DFT (PBEsol) predicts that rhombohedral AlScO3 (No. 160) ([11-20] axis strained uniaxially by -1%) (remark: doubtful) has an electron band mass of 1.52 m0.
DFT (PBEsol) predicts that monoclinic Ga3In2P2As3 (No. 8) (+1.5% isotropic strain within the (010) plane) has a unit-cell edge length a of 13.64 Å, a b-axis length of 4.022 Å, a unit-cell parameter c of 10.10 Å, a mass per unit volume of 4.990 g/cm³, a mean nearest-neighbour distance of 2.454 Å and a shortest bond length from In to its first coordination sphere of 2.545 Å.
DFT (PBEsol) predicts that rhombohedral ZnMgS2 (No. 160) has an atomic volume of 20.9 Å³/atom.
DFT (PBEsol) gives Os3Ga (Fm-3m) a N(E) within ~0.2 eV of EF of 1.020 states/eV per atom and a mean Fermi speed of 2.859 10⁵ m/s.
DFT (PBE) predicts that orthorhombic Sn3SiO8 (No. 65) has an electron band mass of 0.21 m0.
DFT (PBE) predicts that NiAs-type PtSb (No. 194) (-2% isotropic strain within the (11-20) plane) has an atomic volume of 21.1 Å³/atom. Experimentally, unstrained PtSb (P63/mmc) has a volume of 20.10 Å³/atom (diffraction).
DFT (PBEsol) gives monoclinic In5P3As2 (No. 8) a ΔEf of -0.20 eV atom⁻¹.
PBE0@PBE predicts that orthorhombic BiLiSeTe (No. 31) ([001] axis strained uniaxially by +1%) has a computed minimum direct energy gap of 2.109 eV.
rev-vdW-DF2 predicts that beta-SnF2 (No. 19) has a ΔEf of -2.37 eV atom⁻¹. In the lab, SnF2 (C2/c) shows a formation enthalpy of -672.1 kJ/mol (at 298 K, by solution calorimetry).
PW91 predicts that KAuF4 (I4/mcm) has a computed electronic band gap of 2.34 eV.
DFT (PBEsol) gives cubic MnCo2Ti (No. 225) a N(E) within ~0.2 eV of EF of 0.485 states/eV per atom, a mean Fermi speed of 2.854 10⁵ m/s, a spin polarization P close to the Fermi level of 49.92 % and a maximum local spin moment of 2.995 μB.
PBE0 predicts that trigonal GeTiO4 (No. 149) (same cell size and shape as GeSiO4) has a computed minimum direct energy gap of 6.880 eV.